{"compound": "Ni", "system": "slab model of the (11-20) surface, ~8 Å thick, outermost Ni replaced by Co", "method": "DFT-PBE", "work function [eV]": 4.3}
{"compound": "ZnTe", "space_group": "P6422", "system": "(10-10) surface, 9.9 Å film", "experiment": "ZnTe (F-43m): ionisation energy 5.79 eV", "method": "HSE06@PBE", "ionization potential [eV]": 5.2}
{"compound": "Ruddlesden–Popper Sr3Ti2O7", "space_group": "I4/mmm", "system": "neutral O vacancy defect (Vac_O) (site 3 of 3), 48-atom simulation cell", "experiment": "undoped Sr3Ti2O7 (layered perovskite, I4/mmm): band gap 3.2 eV", "method": "r²SCAN+rVV10", "remark": "doubtful: the moment doesn't fit the electron count, so bands are partly filled on this k-mesh", "calculated widest gap near the Fermi level [eV]": 2.493, "calculated gap between filled and empty levels [eV]": 0.000}
{"compound": "GaAl4AsSb4", "space_group": "P1", "method": "PET-OMat-S+D3(BJ) (machine-learned potential)", "bulk modulus [GPa]": 57}
{"compound": "NaOH", "space_group": "Pbcm", "method": "DFT-r2SCAN", "calculated widest gap near the Fermi level [eV]": 4.245, "calculated gap between filled and empty levels [eV]": 4.245}
{"compound": "Fe4Co", "space_group": "I4/mmm", "system": "(001) surface, 21.1 Å film", "method": "MACE-MPA-0 (machine-learned potential)", "surface energy [J/m²]": 2.7}
{"compound": "In2GaP3 (indium gallium phosphide)", "space_group": "Imm2", "system": "(100) surface, 6.0 Å thin film", "method": "PW91", "ionization potential [eV]": 5.2}
{"compound": "Sc2InN3 (scandium indium nitride)", "space_group": "P-3m1", "system": "neutral antisite In on the Sc sublattice (In_Sc) (site 3 of 3), pure-element reservoirs, 48-atom supercell", "method": "PET-OMat-S (machine-learned potential)", "formation energy [eV]": 4.6}
{"compound": "TaWC (tantalum tungsten carbide)", "space_group": "P3m1", "system": "(11-20) surface, 6.1 Å thin film", "method": "DFT-r2SCAN", "density of states within about 0.2 eV of the Fermi level [states/eV per atom]": 0.601}
{"compound": "CdGeN2", "space_group": "P3m1", "method": "MACE-MPA-0 (machine-learned potential)", "formation energy [eV per atom]": 0.2}
{"compound": "TaNbW2S8 (tantalum niobium tungsten sulfide)", "system": "neutral antisite Ta on the W sublattice (Ta_W) in a sheet, 36-atom simulation cell", "method": "DFT-r2SCAN", "work function [eV]": 6.0}
{"compound": "orthorhombic MgSiN2", "system": "B replacing Si (B_Si), x_B = 12.5%", "method": "DFT-PBE", "net spin moment of the cell [μB]": 1, "largest spin moment on one atom [μB]": 0.130}
{"compound": "Bi2Sb2Se3Te3", "space_group": "Cm", "system": "neutral Se vacancy defect (Vac_Se) (site 2 of 3), pure-element reservoirs, 30-atom supercell", "method": "r²SCAN+D3(BJ)", "formation energy [eV]": 2.2}
{"compound": "LiTaO3 (lithium tantalum oxide)", "space_group": "R-3c", "experiment": "LiTaO3 (R3c): volume 10.56 Å³/atom (diffraction)", "method": "MACE-MPA-0 (machine-learned potential)", "volume [Å³ per atom]": 11}
{"compound": "Al6S7", "space_group": "P21/m", "method": "PET-OMat-S (machine-learned potential)", "highest zone-centre vibration of the computed cell [cm⁻¹]": 462.1}
{"compound": "AgCuAl2O4 (silver copper aluminum oxide)", "space_group": "P-6m2", "system": "neutral Ag vacancy defect (Vac_Ag), 32-atom simulation cell", "method": "DFT-PBE", "mean outward shift of the defect site's first shell of neighbours [Å]": 0.047, "largest shift of a host atom [Å]": 0.050}
{"compound": "Cs-K-Na-Ba compound CsKNa8Ba2", "space_group": "P3m1", "method": "DFT-PBEsol", "density of states within about 0.4 eV of the Fermi level [states/eV per atom]": 0.755, "energy of mixing from KNa4Ba and CsNa4Ba in the P-6m2 structure [meV/atom]": 0.147}
{"compound": "Ti2SiGe(010) surface", "space_group": "C2/m", "system": "9.1 Å thin film", "method": "DFT-r2SCAN", "mean distance to the nearest neighbour [Å]": 2.612, "distance between the film's outermost nuclei [Å]": 7.632, "shortest distance between two atoms [Å]": 2.518}
{"compound": "Bi3SbTe6", "space_group": "Cm", "system": "free-standing 2D crystal, number of layers: 1", "method": "PBE+D4", "remark": "doubtful: it includes the strain energy of another functional's geometry", "formation energy [eV per atom]": -0.1}
{"compound": "SiGe3N4O2", "space_group": "P1", "method": "DFT (LDA)", "energy of mixing from Si2N2O and Ge2N2O in the Cmc21 structure [meV/atom]": -1.387}
{"compound": "Hg5STe4", "space_group": "R3m", "method": "DFT-PBEsol", "density of states within about 0.4 eV of the Fermi level [states/eV per atom]": 0.036}
{"compound": "W2S3Se", "space_group": "P3m1", "system": "neutral antisite S on the Se sublattice (S_Se) (site 1 of 2), pure-element reservoirs, 36-atom supercell", "method": "PBE+D3(BJ)", "formation energy [eV]": -0.7}
{"compound": "zinc-blende AlAs", "space_group": "F-43m", "system": "Si substituting for As, 1 in 27", "method": "DFT-r2SCAN", "remark": "doubtful", "net spin moment of the cell [μB]": 0.247, "largest spin moment on one atom [μB]": 0.031}
{"compound": "Cd3HgSTeSe2", "space_group": "Cm", "method": "PET-OMat-S+D3(BJ) (machine-learned potential)", "volume [Å³ per atom]": 29}